Calculated properties

- nickel hydride (Ni8H) (Fm-3m), transition: Curie: PBE force theorem paramagnetic Curie temperature θ_p (force theorem) 336 K, magnon bandwidth from the magnetic force theorem 438 meV, D_sw (magnetic force theorem) 666 meV Å²
- Li2WO4·H2O (P2/c): G0W0 from r2SCAN, before the exciton calculated G0W0 band gap without excitonic effects 6.21 eV
- lanthanum tungsten hydride (La2WH6) (Fm-3m): r2SCANh calculated electronic band gap 0.50 eV
- UPTe (I4/mmm): r2SCAN+rVV10 E_f -1.00 eV per atom
- Cr2EuSiB5 (Imm2): DFT-PBE D_calc 6.04 g/cc, ΔE vs. competing phases 163 meV per atom, crystal binding energy relative to isolated atoms 5.46 eV per atom, Fermi-level density of states 0.40 per eV per atom
- BrF3 (Cmc21): diffusion Monte Carlo on cohesion (with LDA's fixed nodes, against r2SCAN+rVV10) DMC correction to E_coh -0.26 eV per atom
- tetragonal thallium indium diselenide: DD-RSH-CAM with spin-orbit coupling calculated DD-RSH-CAM minimum direct gap minus fundamental gap 0.00 eV
- thallium mercury fluoride (TlHgF3) (Pnma): DFT-HSE06 calculated lowest direct bandgap 2.66 eV
- Sn2Bi2Se2S3 (Pnma), spin polarization neglected: r2SCAN+rVV10 E_f -0.45 eV per atom
- NaAg2TiS4 (P-42m): DFT-r2SCAN D_calc 3.51 g/cc, crystal binding energy relative to isolated atoms 3.71 eV per atom, Fermi-level density of states 0.79 per eV per atom
- Al(CO3)(OH) (P21): DFT-HSE06 E_f -1.91 eV per atom
- cesium lead indium selenide (CsPb2InSe4) (Cmcm): r2SCAN+rVV10 D_calc 6.26 g/cc, crystal binding energy relative to isolated atoms 3.38 eV per atom
- LuThPt2 (Pnma): DFT-r2SCAN magnetization M 0.00 μ_B/atom
- ZrSeS (P3m1): DFT-r2SCAN atomic volume 25.4 Å³ per atom
- lanthanum copper tin sulfide (LaCuSnS3) (P21/m): DFT-r2SCAN r2SCAN electronic dielectric constant 9.86
- potassium copper nickel selenide (KCuNiSe2) (I-4m2): DFT-r2SCAN E_f -0.62 eV per atom
- LaMnC (P4/nmm): DFT-r2SCAN E_f -0.16 eV per atom
- cubic titanium trifluoride: DFT-PBE elastic shear modulus 44 GPa, elastic modulus 116 GPa
- sodium iron trifluoride (Pnma): r2SCAN+rVV10 largest altermagnetic splitting between spin-up and spin-down bands 0.01 eV, average AM spin splitting 0.002 eV, energy gain of the most stable altermagnetic configuration over the lowest non-altermagnetic one 6.3 meV per magnetic atom
- cesium lithium sulfate (F-43m): r2SCAN0 atomic volume 16.7 Å³ per atom; vs observed: CsLiSO4 (Pnma): volume = 16.19 Å³/atom (diffraction)
- Sr3Bi2Si3O12 (Ia-3d): DFT-r2SCAN E_f -2.71 eV per atom
- lanthanum titanium niobium oxide (LaTiNbO6) (Cm): DFT-r2SCAN calculated electronic band gap 3.73 eV
- rhenium manganese boride (ReMnB) (P6222): DFT-r2SCAN atomic volume 10.9 Å³ per atom
- sodium niobate (Im-3): DFT-r2SCAN magnetization M 0.00 μ_B/atom